1. Ga2Co4MnV [No. 166], +1.5% biaxial strain in the (0001) plane: GGA-PBEsol volume 11.6 Å³/atom
2. CoPt2Nb [No. 123]: DFT-LDA volume 13.9 Å³/atom
3. SnAlMo4 [No. 97]: r²SCAN volume 16.9 Å³/atom
4. Cd3Sn3SSe5 [No. 156]: GGA-PBEsol volume 31.2 Å³/atom
5. NiCo4Ir [No. 156]: MACE-MPA-0 (machine-learned potential) volume 11.8 Å³/atom
6. Pt2Co4Fe2Mn [No. 156]: GGA-PBEsol volume 12.1 Å³/atom
7. Zr4RuPd [P4/mmm]: r²SCAN volume 19.5 Å³/atom
8. Ga2Y6O [No. 225]: GGA-PBEsol volume 22.9 Å³/atom
9. C18H10Te2 [No. 14]: HSE06+D3(BJ) volume 11.3 Å³/atom
10. Al2MgO4 [No. 160], -2.4% uniaxial strain along [11-20]: r²SCAN volume 9.3 Å³/atom; vs experiment: unstrained Al2MgO4 (Fd-3m): volume = 9.45 Å³/atom (diffraction)
11. ordered Ta0.5Nb0.5Rh3 [No. 123], -4.5% biaxial strain in the (001) plane: GGA-PBEsol volume 13.6 Å³/atom
12. CaLaMn4As4 [P4/mmm]: r²SCAN volume 20.1 Å³/atom
13. Ni3Ir5 [No. 119], -1.6% biaxial strain in the (001) plane: GGA-PBEsol volume 12.6 Å³/atom
14. PbSn3Nb2 [No. 43]: PET-MAD-S 1.6 (machine-learned potential) volume 22.9 Å³/atom
15. C5H5ClIN [No. 11]: r2SCAN+D3(BJ)-ATM volume 14.1 Å³/atom; vs experiment: volume = 14.63 Å³/atom (295 K, diffraction)
16. Cr4ZrSe8 [P-3m1], +0.75% biaxial strain in the (0001) plane: SevenNet-0 (machine-learned potential) volume 21.6 Å³/atom
17. Pb3Ba [No. 166]: WC volume 33.0 Å³/atom
18. CsYHgSe3 [Cmcm], +1.5% uniaxial strain along [010]: PET-OMAD-S+D3(BJ) (machine-learned potential) volume 28.5 Å³/atom; vs experiment: unstrained CsYHgSe3 (Cmcm): volume = 30.65 Å³/atom (153 K, diffraction)
19. SnNb7 [No. 139]: r²SCAN volume 18.5 Å³/atom
20. ZnMg2PbTe4 [No. 25]: AM05 volume 35.1 Å³/atom
21. Mg6SeS2Te3 [No. 157]: MACE-MPA-0+D3(BJ) (machine-learned potential) volume 28.2 Å³/atom
22. PtCe [No. 63], +1.2% uniaxial strain along [100]: GGA-PBEsol volume 22.5 Å³/atom; vs experiment: unstrained PtCe (Cmcm): volume = 23.78 Å³/atom (diffraction)
23. ZrBa6O8 [No. 225]: DFT-LDA volume 20.0 Å³/atom
24. RbAgSiH6 [P312]: PBEsol+D3(BJ) volume 12.9 Å³/atom